Calculated properties

When triclinic RuHf15O32 (#1) is calculated with r2SCAN, the atomic volume is 11.1 A^3/atom.

When rhombohedral AlSiS (#166) is calculated with HSE06, the net magnetic moment μ is 0.00 μ_B/atom.

We ran r2SCAN on triclinic Y2Te5O13 (#2) and found that its formation energy is -1.86 eV/atom.

When monoclinic Zn2TeO5 (#15) is calculated with r2SCAN, the B0 is 152 GPa.

We ran r2SCAN on orthorhombic Nb3TiC4 (#65) and found that its mass per unit volume is 7.08 g/cc, its E_hull (compound itself excluded from the hull) is 1 meV per atom, its cohesive energy is 7.55 eV/atom and its DOS(EF) is 0.36 per eV per atom.

When rhombohedral Zn2SiO4 (#148) is calculated with r2SCAN, the B0 is 138 GPa.

We ran HSE06 on orthorhombic Ti3O3N2 (#63) and found that its calculated Eg^dir is 2.85 eV.

We ran r2SCAN on orthorhombic AlSr3As3 (#64) and found that its atomic volume is 28.8 A^3/atom. When AlSr3As3 (Cmce) is measured, the volume is 28.48 Å³/atom (200 K, diffraction).

We ran r2SCAN+rVV10 on tetragonal Sr8P5F (#82) and found that its net magnetic moment μ is 0.00 μ_B/atom.

We ran r2SCAN on orthorhombic Mg5Sc (#65) and found that its net magnetic moment μ is 0.00 μ_B/atom.

We ran HSE06 on rhombohedral VMg4O5 (#166) and found that its calculated Eg^dir is 3.49 eV.

We ran r2SCAN on a (13-41)-oriented rhombohedral GaPd3Li4 surface (#166) and found that its surface energy per unit area is 1.06 J m-2.

We ran PBEsol on tetragonal Hf5Si4 (#92) and found that its B0 is 155 GPa.

We ran r2SCAN+rVV10 on hexagonal In3Zr5Si (#193) and found that its mass per unit volume is 7.17 g/cc, its E_hull (compound itself excluded from the hull) is 24 meV per atom, its cohesive energy is 5.30 eV/atom and its DOS(EF) is 0.58 per eV per atom.

We ran r2SCAN on monoclinic Au2Ni4Si7 (#12) and found that its atomic volume is 13.8 A^3/atom.

We ran r2SCAN on hexagonal GaVTiN (#186) and found that its mass per unit volume is 6.16 g/cc, its E_hull (compound itself excluded from the hull) is 29 meV per atom, its cohesive energy is 5.34 eV/atom and its DOS(EF) is 0.33 per eV per atom.

When trigonal ordered Hg0.125Zn0.875GeTeO6 (#149) is calculated with PBE0, the calculated band gap in the presence of spin-orbit coupling is 4.19 eV, the mass per unit volume is 6.34 g/cc and the E_hull (compound itself excluded from the hull) is 6 meV per atom.

We ran r2SCAN on tetragonal Fe4Zr4Ge7 (#139) and found that its elastic shear modulus is 86 GPa and its Young's modulus is 214 GPa.

We ran r2SCAN+rVV10 on defect chalcopyrite In2CdTe4 and found that its mass per unit volume is 5.73 g/cc, its E_hull (compound itself excluded from the hull) is -18 meV per atom and its cohesive energy is 2.85 eV/atom. Experimentally, it has a density of 5.9 g/cm³ (defect chalcopyrite).

When tetragonal CuSrTeF (#129) is calculated with r2SCAN, the formation energy is -2.12 eV/atom.

We ran r2SCAN on the (10-1) surface of Ag4In4(TeO4)(SeO4)7 (Cm) and found that its surface energy per unit area is 0.38 J m-2.

We ran r2SCAN on monoclinic MnBaB2O5 (#14) and found that its net magnetic moment μ is 0.00 μ_B/atom.

We ran vdW-DF3-opt2 on rhombohedral Sb2Se2S (#166) and found that its formation energy is -0.28 eV/atom.

When the (001) surface of Ca2Au3As (Cmce) is calculated with r2SCAN, the surface energy per unit area is 0.88 J m-2.